Computed values

| crystal | space group | system | method | atomic volume [Å3/atom] | expt. |
|---|---|---|---|---|---|
| CuPt-ordered InAlP2 | R3m | -2% biaxial strain in the (0001) plane | SCAN+rVV10 | 22.0 | - |
| B₆AsN₅ | #157 | - | PBEsol | 7.0 | - |
| ordered WS₁.₅Se₀.₅ | #44 | - | PBEsol | 18.3 | - |
| Ga₂Al₃P₃Bi₂ | #44 | - | r2SCAN | 24.4 | - |
| LaRuAsO | #129 | - | PBEsol | 17.6 | - |
| Hf₃VC₂Si₂ | #156 | - | r2SCAN | 14.4 | - |
| manganese gallium silicide MnGaSi | #139 | under biaxial strain of -2% in the (001) plane | PBEsol | 12.8 | - |
| Zn₄Te₃O | #215 | - | PBEsol | 23.1 | - |
| BeInAlSe₂S₂ | #5 | - | LDA | 21.4 | - |
| ordered Sr₀.₂₅Ca₀.₇₅Ge | #8 | under uniaxial strain of +2% in the [100] direction | HSE06 | 26.2 | - |
| Zr2ZnGa3 | R-3m | - | rev-vdW-DF2 | 16.8 | - |
| CuC₂N₂S₂ | #2 | - | rVV10 | 17.2 | volume 17.25 Å³/atom (300 K, diffraction) |
| TiNiCoAl | F-43m | at 8 GPa | SCAN | 11.7 | - |
| TiCuAg intermetallic | #107 | - | HSE06 | 15.3 | - |
| Al4NP2As | Pmm2 | +1% uniaxial strain along [001] | LDA | 17.5 | - |
| SnPbSeTe | #31 | - | LDA | 28.8 | - |